First-principles data

F₃In₂ (C2/m) / DFT (r2SCAN) / G: 17.8 GPa / Young's modulus E: 46.1 GPa / Poisson's ratio (μ): 0.29 / crystal density: 5.29 g cm⁻³ / bulk modulus (K): 35.0 GPa / universal elastic anisotropy index: 0.77
Ti3Pd3GeSi2 (P-62m) / DFT (r2SCAN) / G: 76.3 GPa / Young's modulus E: 199 GPa / Poisson's ratio (μ): 0.31 / crystal density: 7.24 g cm⁻³ / bulk modulus (K): 170 GPa / universal elastic anisotropy index: 0.38
Fe₁₁SiY (C2/m) / DFT (r2SCAN) / G: 68.6 GPa / Young's modulus E: 176 GPa / Poisson's ratio (μ): 0.28 / crystal density: 7.13 g cm⁻³ / bulk modulus (K): 132 GPa / universal elastic anisotropy index: 0.28
As₄HfNi₄Ti₂ (Pm) / DFT (r2SCAN) / G: 74.4 GPa / Young's modulus E: 192 GPa / Poisson's ratio (μ): 0.29 / crystal density: 8.19 g cm⁻³ / bulk modulus (K): 150 GPa / universal elastic anisotropy index: 0.08
CuLaMnP₂ (I4̄m2) / DFT (r2SCAN) / G: 41.1 GPa / Young's modulus E: 107 GPa / Poisson's ratio (μ): 0.30 / crystal density: 5.91 g cm⁻³ / bulk modulus (K): 88.2 GPa / universal elastic anisotropy index: 0.59
LaSiSn (Cmcm) / DFT (r2SCAN) / G: 35.4 GPa / Young's modulus E: 90.1 GPa / Poisson's ratio (μ): 0.27 / crystal density: 5.86 g cm⁻³ / bulk modulus (K): 64.5 GPa / universal elastic anisotropy index: 1.0
MgO₈S₂Sn (C2/m) / DFT (r2SCAN) / G: 33.1 GPa / Young's modulus E: 83.9 GPa / Poisson's ratio (μ): 0.27 / crystal density: 3.55 g cm⁻³ / bulk modulus (K): 54.2 GPa / universal elastic anisotropy index: 0.82
PdAu2In4 (R-3m) / DFT (r2SCAN) / G: 16.0 GPa / Young's modulus E: 45.2 GPa / Poisson's ratio (μ): 0.41 / crystal density: 10.2 g cm⁻³ / bulk modulus (K): 81.5 GPa / universal elastic anisotropy index: 4.2
Ca₃N₃Ni₄Si₄ (I4/mmm) / DFT (r2SCAN) / G: 61.4 GPa / Young's modulus E: 159 GPa / Poisson's ratio (μ): 0.30 / crystal density: 4.38 g cm⁻³ / bulk modulus (K): 129 GPa / universal elastic anisotropy index: 0.86
Au₂BaZn₅ (Immm) / DFT (r2SCAN) / G: 20.9 GPa / Young's modulus E: 56.7 GPa / Poisson's ratio (μ): 0.36 / crystal density: 8.89 g cm⁻³ / bulk modulus (K): 65.2 GPa / universal elastic anisotropy index: 0.37
GaSiTi (Cmcm) / DFT (r2SCAN) / G: 90.5 GPa / Young's modulus E: 219 GPa / Poisson's ratio (μ): 0.21 / crystal density: 5.40 g cm⁻³ / bulk modulus (K): 123 GPa / universal elastic anisotropy index: 0.44
Bi₂Mg₈Rh (C2/m) / DFT (r2SCAN) / G: 9.9 GPa / Young's modulus E: 27.6 GPa / Poisson's ratio (μ): 0.39 / crystal density: 4.73 g cm⁻³ / bulk modulus (K): 39.9 GPa / universal elastic anisotropy index: 2.3
wurtzite GaSb (P6₃mc) / r²SCAN+rVV10 / G: 34.8 GPa / Young's modulus E: 86.4 GPa / Poisson's ratio (μ): 0.24 / crystal density: 5.60 g cm⁻³ / bulk modulus (K): 55.7 GPa / universal elastic anisotropy index: 0.24; vs lab value: GaSb (F-43m): Poisson's ratio = 0.248 (isotropic average of measured elastic constants), density = 5.62 g/cm³ (298 K); GaSb (cubic, F-43m): Young's modulus = 76 GPa (298 K); GaSb (zincblende, F-43m): shear modulus = 35.4 GPa (isotropic polycrystal average), bulk modulus = 56 GPa
C2H6BaN4O5 (P21/c) / r²SCAN+rVV10 / G: 12.1 GPa / Young's modulus E: 32.4 GPa / Poisson's ratio (μ): 0.34 / crystal density: 2.71 g cm⁻³ / bulk modulus (K): 30.3 GPa / universal elastic anisotropy index: 2.0
Al₇Ga₆Sc₄ (Im3̄m) / DFT (r2SCAN) / G: 33.1 GPa / Young's modulus E: 88.2 GPa / Poisson's ratio (μ): 0.33 / crystal density: 4.43 g cm⁻³ / bulk modulus (K): 87.5 GPa / universal elastic anisotropy index: 0.19
Al₁₆Pd₃Y₄ (P4/mmm) / DFT (r2SCAN) / G: 64.4 GPa / Young's modulus E: 158 GPa / Poisson's ratio (μ): 0.23 / crystal density: 4.35 g cm⁻³ / bulk modulus (K): 96.9 GPa / universal elastic anisotropy index: 0.16